1. MnTiO3 in R3c, at 2 GPa: MACE-MPA-0 (machine-learned potential) V/N 11 Å³/atom [measured: MnTiO3 (R-3) at ambient pressure: volume 10.89 Å³/atom (diffraction)]
2. tetragonal Ga4NP2Sb in P-4m2: DFT (PBE) V/N 20 Å³/atom
3. trigonal MoSi6Ti2 in P-3m1, at 5 gigapascals: MACE-MPA-0 (machine-learned potential) V/N 15 Å³/atom
4. tetragonal Cu2GePbSe4 in I-4: PET-MAD-S 1.6 (machine-learned potential) V/N 25 Å³/atom
5. monoclinic GePdPtSi in P2_1/m, (001) biaxial strain, ε = +0.5%: DFT (PBE) V/N 16 Å³/atom
6. palladium (Pd): DFT (PBEsol) V/N 15 Å³/atom [measured: volume 14.71 Å³/atom (diffraction)]
7. rhombohedral GeSi in R-3m: PET-MAD-S 1.6 (machine-learned potential) V/N 21 Å³/atom
8. Zn3SO2 in Cmc21, +1% biaxial strain in the (001) plane: DFT (PBE) V/N 15 Å³/atom
9. tetragonal HfO8TiZr2 in I-42m: DFT (PBEsol) V/N 11 Å³/atom
10. tetragonal zinc chromite (ZnCr2O4) in I4_1/amd: DFT (PBEsol) V/N 10 Å³/atom [measured: ZnCr2O4 (Fd-3m): volume 10.32 Å³/atom (298 K, diffraction)]
11. monoclinic Li2NbO6Ta in C2: SevenNet-l3i5 (machine-learned potential) V/N 13 Å³/atom
12. cubic CaClF in F-43m: AM05 V/N 20 Å³/atom [measured: CaClF (P4/nmm): volume 17.23 Å³/atom (diffraction)]